| Compound | Space group | System | Functional | Remark | Result | measured |
|---|---|---|---|---|---|---|
| α-PbO2-type silica | - | - | r2SCAN | - | shear modulus (VRH average) 238.0 GPa; Young's modulus E in the Hill approximation 575.7 GPa; polycrystalline Poisson's ratio ν (Hill average) 0.209; aggregate compressional wave velocity VP 12.21 km/s; polycrystalline transverse sound velocity 7.404 km/s | SiO2 (amorphous): Poisson's ratio 0.17 (glass), longitudinal speed of sound 6 km/s (fused quartz); SiO2 (amorphous, fused quartz): Young's modulus 70 GPa; SiO2 (amorphous, glass): shear modulus 31 GPa; SiO2 (amorphous, vitreous silica): transverse speed of sound 3750 m/s (ultrasonics) |
| tetragonal PtAg | P4/mmm, No. 123 | - | EAM (force field) | - | shear modulus (VRH average) 53.26 GPa; Young's modulus E in the Hill approximation 146.3 GPa; elastic constant C11 310.2 GPa; elastic constant C12 138.3 GPa; elastic constant C13 168.3 GPa; elastic constant C33 198.2 GPa | - |
| trigonal Al4Ga4Sb5As3 | P3m1, No. 156 | - | PET-OMat-S (machine-learned potential) | - | shear modulus (VRH average) 30.32 GPa; Young's modulus E in the Hill approximation 75.69 GPa; elastic constant C11 93.20 GPa; elastic constant C12 33.63 GPa; elastic constant C13 21.37 GPa; elastic constant C33 111.7 GPa | - |
| trigonal BaSn2 | P-3m1, No. 164 | - | PET-OMat-S (machine-learned potential) | - | shear modulus (VRH average) 16.37 GPa; Young's modulus E in the Hill approximation 41.25 GPa; elastic constant C11 58.99 GPa; elastic constant C12 23.47 GPa; elastic constant C13 17.37 GPa; elastic constant C33 34.49 GPa | - |
| hexagonal HgZnS2 | P63mc, No. 186 | - | PET-MAD-S 1.6 (machine-learned potential) | - | shear modulus (VRH average) 20.28 GPa; Young's modulus E in the Hill approximation 54.92 GPa; elastic constant C11 85.78 GPa; elastic constant C12 48.85 GPa; elastic constant C13 46.13 GPa; elastic constant C33 115.6 GPa | - |
| cubic Pt7Au | Fm-3m, No. 225 | - | PET-OMAD-S (machine-learned potential) | - | shear modulus (VRH average) 41.05 GPa; Young's modulus E in the Hill approximation 116.6 GPa; elastic constant C11 280.0 GPa; elastic constant C12 227.3 GPa; elastic constant C44 55.27 GPa | - |
| cubic GeNiSi | F-43m, No. 216 | - | PET-OMat-S (machine-learned potential) | - | shear modulus (VRH average) 29.97 GPa; Young's modulus E in the Hill approximation 83.54 GPa; elastic constant C11 174.6 GPa; elastic constant C12 109.5 GPa; elastic constant C44 28.33 GPa; polycrystalline Poisson's ratio ν (Hill average) 0.394 | - |
| orthorhombic indium oxide (In2O3) | Fdd2, No. 43 | - | PBE+D3(BJ) | - | shear modulus (VRH average) 55.91 GPa; Young's modulus E in the Hill approximation 147.1 GPa | In2O3 (phase not stated): Young's modulus 160.03 GPa (film, 298 K, crystallised by plasma bombardment at -800 V bias, on glass, 30 nm indentation depth, nanoindentation) |
| monoclinic magnesium metasilicate (MgSiO3) | C2/m, No. 12 | - | PBEsol | - | shear modulus (VRH average) 69.52 GPa; Young's modulus E in the Hill approximation 183.7 GPa; polycrystalline Poisson's ratio ν (Hill average) 0.321; aggregate compressional wave velocity VP 8.519 km/s; polycrystalline transverse sound velocity 4.371 km/s | MgSiO3 (bridgmanite, Pnma): longitudinal speed of sound 10.94 km/s, transverse speed of sound 6.69 km/s; MgSiO3 (orthorhombic): Poisson's ratio 0.216 (single crystal, 298 K, Hill average from single-crystal elastic constants, Brillouin scattering); MgSiO3 (perovskite, Pnma): shear modulus 184.2 GPa (298 K, Voigt-Reuss-Hill average); MgSiO3 (phase not stated): Young's modulus 90 GPa (ceramic) |
| trigonal Al6N3P2As | P3m1, No. 156 | - | MACE-MPA-0 (machine-learned potential) | - | shear modulus (VRH average) 43.92 GPa; Young's modulus E in the Hill approximation 116.7 GPa; elastic constant C11 156.8 GPa; elastic constant C12 82.00 GPa; elastic constant C13 82.45 GPa; elastic constant C33 223.7 GPa | - |
| δ-titanium hydride | Fm-3m, No. 225 | - | MACE-MPA-0 (machine-learned potential) | doubtful: the cell is unstable against strain in DFT | shear modulus (VRH average) 64.72 GPa; Young's modulus E in the Hill approximation 171.3 GPa; elastic constant C11 220.7 GPa; elastic constant C12 132.4 GPa; elastic constant C44 83.62 GPa; polycrystalline Poisson's ratio ν (Hill average) 0.324 | - |
| Li2CoCuO4 | I-4m2 | - | PET-OMat-S (machine-learned potential) | - | shear modulus (VRH average) 73.91 GPa; Young's modulus E in the Hill approximation 182.4 GPa; elastic constant C11 213.5 GPa; elastic constant C12 86.55 GPa; elastic constant C13 72.46 GPa; elastic constant C33 154.7 GPa | - |
| In4NPAs2 | R3m | - | PET-MAD-S 1.6 (machine-learned potential) | - | shear modulus (VRH average) 28.45 GPa; Young's modulus E in the Hill approximation 75.07 GPa; elastic constant C11 108.8 GPa; elastic constant C12 49.91 GPa; elastic constant C13 42.38 GPa; elastic constant C33 138.0 GPa | - |
| CdHgSSe | P3m1 | - | PBE | doubtful | shear modulus (VRH average) 14.10 GPa; Young's modulus E in the Hill approximation 38.45 GPa; elastic constant C11 66.72 GPa; elastic constant C12 40.93 GPa; elastic constant C13 31.98 GPa; elastic constant C33 77.55 GPa | - |
| Al2TaBiO8 | P2 | - | PET-OMAD-S (machine-learned potential) | - | shear modulus (VRH average) 86.91 GPa; Young's modulus E in the Hill approximation 225.3 GPa; polycrystalline Poisson's ratio ν (Hill average) 0.296; aggregate compressional wave velocity VP 6.296 km/s; polycrystalline transverse sound velocity 3.386 km/s; elastic Debye temperature θD 515.0 K | - |
| ZnGePSb | Pmm2 | - | PET-MAD-S 1.6 (machine-learned potential) | - | shear modulus (VRH average) 30.74 GPa; Young's modulus E in the Hill approximation 78.96 GPa; polycrystalline Poisson's ratio ν (Hill average) 0.284; aggregate compressional wave velocity VP 4.505 km/s; polycrystalline transverse sound velocity 2.472 km/s; elastic Debye temperature θD 284.5 K | - |
| orthorhombic LiMgP | Pnma, No. 62 | - | PET-OMAD-S (machine-learned potential) | - | shear modulus (VRH average) 39.52 GPa; Young's modulus E in the Hill approximation 94.17 GPa | - |
| trigonal CdHgZnTe3 | P3m1, No. 156 | - | PET-MAD-S 1.6 (machine-learned potential) | - | shear modulus (VRH average) 15.67 GPa; Young's modulus E in the Hill approximation 41.70 GPa; elastic constant C11 64.38 GPa; elastic constant C12 29.44 GPa; elastic constant C13 27.04 GPa; elastic constant C33 74.55 GPa | - |
| tetragonal HfAl | P4/mmm, No. 123 | lattice parameters set to TiAl values | PET-MAD-S 1.6 (machine-learned potential) | - | shear modulus (VRH average) 95.83 GPa; Young's modulus E in the Hill approximation 242.4 GPa; elastic constant C11 301.2 GPa; elastic constant C12 86.38 GPa; elastic constant C13 133.6 GPa; elastic constant C33 238.4 GPa | - |
| orthorhombic Ga3Al3Sb4As2 | Pmm2, No. 25 | - | PET-OMat-S (machine-learned potential) | - | shear modulus (VRH average) 31.37 GPa; Young's modulus E in the Hill approximation 77.99 GPa; polycrystalline Poisson's ratio ν (Hill average) 0.243; empirically predicted hardness HV 4.737 GPa; aggregate compressional wave velocity VP 4.484 km/s; polycrystalline transverse sound velocity 2.613 km/s | - |
| orthorhombic RuWCN | Pmn21, No. 31 | - | PET-MAD-S 1.6 (machine-learned potential) | - | shear modulus (VRH average) 59.97 GPa; Young's modulus E in the Hill approximation 167.6 GPa | - |
| wurtzite zinc oxide | P63mc, No. 186 | - | PBEsol | - | shear modulus (VRH average) 40.72 GPa; Young's modulus E in the Hill approximation 111.8 GPa; elastic constant C11 204.7 GPa; elastic constant C12 124.4 GPa; elastic constant C13 110.3 GPa | shear modulus 45 GPa (hexagonal, polycrystal, 293 K), Young's modulus 120 GPa (303 K), C11 210 GPa (single crystal), C12 121.1 GPa (single crystal, 300 K), C13 106.1 GPa (wurtzite, 298 K) |
| trigonal CSi5 | P3m1, No. 156 | - | GFN1-xTB (tight binding) | - | shear modulus (VRH average) 44.20 GPa; Young's modulus E in the Hill approximation 114.3 GPa; elastic constant C11 137.2 GPa; elastic constant C12 69.81 GPa; elastic constant C13 51.60 GPa; elastic constant C33 215.4 GPa | - |
| B1 chromium nitride | - | - | PET-OMat-S (machine-learned potential) | not the ground state | shear modulus (VRH average) 136.0 GPa; Young's modulus E in the Hill approximation 332.9 GPa; elastic constant C11 453.0 GPa; elastic constant C12 74.49 GPa; elastic constant C44 108.8 GPa; polycrystalline Poisson's ratio ν (Hill average) 0.224 | Young's modulus 400 GPa (B1-NaCl); CrN (Fm-3m): C11 540 GPa (film, X-ray diffraction strain analysis of a polycrystalline coating), Poisson's ratio 0.22 (film) |
| cubic PbTiO3 | Pm-3m | - | PET-MAD-S 1.6+D3(BJ) (machine-learned potential) | - | shear modulus (VRH average) 99.89 GPa; Young's modulus E in the Hill approximation 252.9 GPa; elastic constant C11 305.1 GPa; elastic constant C12 117.5 GPa; elastic constant C44 104.2 GPa | C11 234 GPa (cubic paraelectric, 783 K), C44 62 GPa (cubic paraelectric, 783 K); PbTiO3 (P4mm): Young's modulus 81 GPa (298 K) |
| hexagonal cadmium oxide (CdO) | P63/mmc, No. 194 | - | PET-OMAD-S (machine-learned potential) | - | shear modulus (VRH average) 25.46 GPa; Young's modulus E in the Hill approximation 71.82 GPa; elastic constant C11 177.0 GPa; elastic constant C12 105.1 GPa; elastic constant C13 94.03 GPa; elastic constant C33 275.4 GPa | - |
| orthorhombic NbTi3O8 | Pmm2, No. 25 | - | MACE-MPA-0 (machine-learned potential) | - | shear modulus (VRH average) 25.36 GPa; Young's modulus E in the Hill approximation 70.04 GPa; polycrystalline Poisson's ratio ν (Hill average) 0.381; aggregate compressional wave velocity VP 6.883 km/s; polycrystalline transverse sound velocity 3.015 km/s; elastic Debye temperature θD 386.2 K | - |
| In3GaAsSb3 | Pmm2 | - | PET-OMat-S (machine-learned potential) | - | shear modulus (VRH average) 21.65 GPa; Young's modulus E in the Hill approximation 55.17 GPa | - |
| rock salt potassium chloride | Fm-3m, No. 225 | - | PBEsol | - | shear modulus (VRH average) 10.24 GPa; Young's modulus E in the Hill approximation 26.14 GPa; elastic constant C11 45.96 GPa; elastic constant C12 6.20 GPa; elastic constant C44 6.35 GPa | shear modulus 10 GPa, Young's modulus 25 GPa (cubic, polycrystal, 293 K), C11 38.8 GPa (single crystal), C12 6.6 GPa (rocksalt), C44 6.34 GPa (298 K, isothermal) |
| trigonal Cd3HgZn2Te6 | P3m1, No. 156 | - | Stillinger-Weber (force field) | - | shear modulus (VRH average) 19.16 GPa; Young's modulus E in the Hill approximation 50.55 GPa; elastic constant C11 77.96 GPa; elastic constant C12 35.62 GPa; elastic constant C13 30.37 GPa; elastic constant C33 72.06 GPa | - |
| PtNiRuSi6 | Imm2 | - | PET-OMat-S (machine-learned potential) | - | shear modulus (VRH average) 34.74 GPa; Young's modulus E in the Hill approximation 96.83 GPa | - |
| ZrTaSi2 | Cmmm | - | PET-MAD-S 1.6 (machine-learned potential) | - | shear modulus (VRH average) 37.69 GPa; Young's modulus E in the Hill approximation 103.2 GPa; polycrystalline Poisson's ratio ν (Hill average) 0.369; aggregate compressional wave velocity VP 4.761 km/s; polycrystalline transverse sound velocity 2.167 km/s; elastic Debye temperature θD 282.9 K | - |